First-principles data

Within HSEsol, In2Te2S [Imm2] is found to have a theoretical energy band gap of 1.82 eV.
Within an optimally tuned hybrid with spin-orbit coupling, K$_{2}$AgP [Cmcm] is found to have a theoretical energy band gap of 2.15 eV.
Ba$_{2}$Cu$_{2}$ThTe$_{5}$ [C2/m] was studied in HSE06 hybrid DFT, where its theoretical energy band gap equals 0.81 eV.
Within HSE06 hybrid DFT, PbAu$_{3}$O$_{6}$ [R-3] is found to have a theoretical energy band gap of 0.80 eV.
Within HSE06 hybrid DFT, Ag$_{3}$SnP$_{7}$ [P2$_{1}$/m] is found to have a theoretical energy band gap of 1.09 eV.
pyrochlore Hg$_{2}$Ru$_{2}$O$_{7}$ was studied in r2SCAN meta-GGA, where its theoretical energy band gap equals 0.08 eV.
Within r2SCANh, Be$_{7}$PbSn$_{8}$As$_{16}$ [I-4] is found to have a theoretical energy band gap of 0.00 eV.
RbZn$_{2}$(BO$_{3}$)Cl$_{2}$ [R32] was studied in HSE06 hybrid DFT, where its theoretical energy band gap equals 5.54 eV. Experimentally, RbZn2(BO3)Cl2 (R32) has an optical gap of 6.26 eV (UV absorption).